Calculated properties

zinc-blende GeC in #216, (110) in-plane biaxial strain of -1.5% | WC | calculated direct gap E_g,dir: 3.966 eV
ordered Cd0.5Zn0.5S in #156 | HSE06 | calculated direct gap E_g,dir: 2.276 eV
Zr2LaKO6 in #121, (001) in-plane biaxial strain of -3.6% | HSE06@PBE (remark: doubtful: the pseudopotential, basis or grid may have caused an error) | calculated direct gap E_g,dir: 6.016 eV
HfSr4O6 in #167 | PBEsol | calculated direct gap E_g,dir: 3.655 eV
InGaN2 in P3m1 | PW91 | calculated direct gap E_g,dir: 0.383 eV; vs experimental value: In0.5Ga0.5N (alloy, wurtzite, P63mc): band gap 1.75 eV (film, 295 K, optical absorption)
ordered Mg0.5Zn0.5O in #31 | HSE06@PBE | calculated direct gap E_g,dir: 3.524 eV; vs experimental value: Mg0.5Zn0.5O (alloy, P63mc): band gap 4.5 eV (film)
Al2BiLaO6 in #121 | LDA | calculated direct gap E_g,dir: 2.520 eV
AlLaO3 in #194 | HSE06@PBE | calculated direct gap E_g,dir: 4.900 eV; vs experimental value: AlLaO3 (R-3c): band gap 5.6 eV (single crystal, optical measurement)
wurtzite MgTe in #186, (10-10) in-plane biaxial strain of +1.5% | GW (G0W0@PBEsol) | calculated direct gap E_g,dir: 3.349 eV; vs experimental value: unstrained MgTe (β, wurtzite, P63mc): band gap 3.49 eV (direct)
hexagonal BN, +3% (0001) biaxial strain, out-of-plane dimension fixed | rev-vdW-DF2 | calculated direct gap E_g,dir: 3.265 eV; vs experimental value: BN (hexagonal (h-BN), P63/mmc): smallest direct gap 6.45 eV (film, doped, 300 K, photocurrent excitation spectroscopy)
CdAlS2Cl in P2/m, on the lattice of CdScS2Cl | HSE06 | calculated direct gap E_g,dir: 2.530 eV
MgNaAs in #194 | HSE06@PBE | calculated direct gap E_g,dir: 1.062 eV